crystal & space group & system & theory & remark & result & lab value \\
\hline
trigonal ordered Sn$_{0.75}$Si$_{0.75}$Ge$_{0.5}$C & #156 & - & DFT-LDA & doubtful: it includes the strain energy of another functional's geometry & heat of formation 0.36 eV atom⁻¹ & - \\
monoclinic NiAs$_2$ & #15 & uniaxial [001] strain of +2% & DFT (PBEsol) & - & V/N 17.2 Å³/atom & unstrained NiAs2 (Pnnm): volume = 16.29 Å³/atom (diffraction) \\